DFT results

CsRbPtI6 [F-43m], -0.8% biaxial strain in the (111) plane by CHGNet 0.3.0 (machine-learned potential) -> volume per atom 42.9 A^3/atom
Sn5MgSe6 [#99] by LDA -> volume per atom 25.6 A^3/atom
TiSeTe [P-6m2] by PBE+D3(BJ) -> volume per atom 23.3 A^3/atom
BaCuNiSb2 [#119] by PBEsol -> volume per atom 23.4 A^3/atom
YLu2F9 [#164], ε_[11-20] = +2%, uniaxial by PBEsol -> volume per atom 14.1 A^3/atom
ordered Ga0.75Al0.25N [#8], ε_[001] = +3%, uniaxial by PBEsol -> volume per atom 11.3 A^3/atom
Sn2Si3Ge5 [I-4m2], -1.2% biaxial strain in the (001) plane by rSCAN -> volume per atom 23.8 A^3/atom
beryllium selenide [#136] by r2SCAN -> volume per atom 18.1 A^3/atom
RhPtO4 [#65] by PBEsol -> volume per atom 10.5 A^3/atom
Ga3Al3As5Sb [#8], +1% biaxial strain parallel to (001) by GFN1-xTB (tight binding) -> volume per atom 23.8 A^3/atom
K3Ta2NbO9 [P4/mmm] by PBEsol -> volume per atom 12.7 A^3/atom
hexagonal Co2Ge [P63/mmc], at 4.5 GPa by MACE-MPA-0 (machine-learned potential) -> volume per atom 11.4 A^3/atom
BaNi2AsSb [#107] by MACE-MPA-0 (machine-learned potential) -> volume per atom 22.0 A^3/atom
ordered In0.5Ga0.5Te [#23] by r2SCAN -> volume per atom 31.0 A^3/atom
CoIrNi2Ge4 [Pm] by MACE-MPA-0 (machine-learned potential) -> volume per atom 14.2 A^3/atom
Pb2Hf2N3F3 [#47] by r2SCAN+rVV10 -> volume per atom 14.6 A^3/atom
ordered InGa0.5Al0.5S3 [#146] by MACE-MPA-0 (machine-learned potential) -> volume per atom 20.4 A^3/atom
Cu2NiSe3 [P-6m2], at 4.5 GPa by PBE -> volume per atom 18.9 A^3/atom
SrCeO3 [P3m1] by SevenNet-0 (machine-learned potential) -> volume per atom 15.7 A^3/atom
Y2Sc4InN7 [#8], ε_[100] = -0.75%, uniaxial by PET-OMAD-S (machine-learned potential) -> volume per atom 12.2 A^3/atom
W2CrO9 [#123] by PBEsol -> volume per atom 13.2 A^3/atom
CsRbMnCl4 [#107], collinear AFM, moments changing sign from one (001) plane to the next by PBE -> volume per atom 31.8 A^3/atom
MnGaSe2I [#10] by PET-OMat-S (machine-learned potential) -> volume per atom 28.0 A^3/atom
AlSn [#194] by PET-MAD-S 1.6 (machine-learned potential) -> volume per atom 23.4 A^3/atom
PbIrPAs [P3m1], -1% biaxial strain in the (0001) plane by r2SCAN -> volume per atom 24.7 A^3/atom
Ga3NPAs [#8], +2% biaxial strain parallel to (001) by PET-MAD-S 1.6 (machine-learned potential) -> volume per atom 18.0 A^3/atom
TaNb3VN5 [#160], at 6 GPa by PET-MAD-S 1.6 (machine-learned potential) -> volume per atom 10.1 A^3/atom
ordered GaTe0.25Se0.75 [#164] by r2SCAN+D3(BJ) -> volume per atom 26.0 A^3/atom
WTa3Se2Te6 [P3m1] by rVV10 -> volume per atom 26.5 A^3/atom
Ti4MoN5 [R-3m], +1.5% uniaxial strain along [0001] by PBEsol -> volume per atom 9.5 A^3/atom
VCoSi [#216], +1% biaxial strain parallel to (001) by PET-OMat-S (machine-learned potential) -> volume per atom 13.4 A^3/atom; vs observed: unstrained VCoSi (Pnma): volume = 12.23 Å³/atom (293 K, diffraction)
ordered Na0.5Li0.5Fe2O3 [#164] by PBE -> volume per atom 10.1 A^3/atom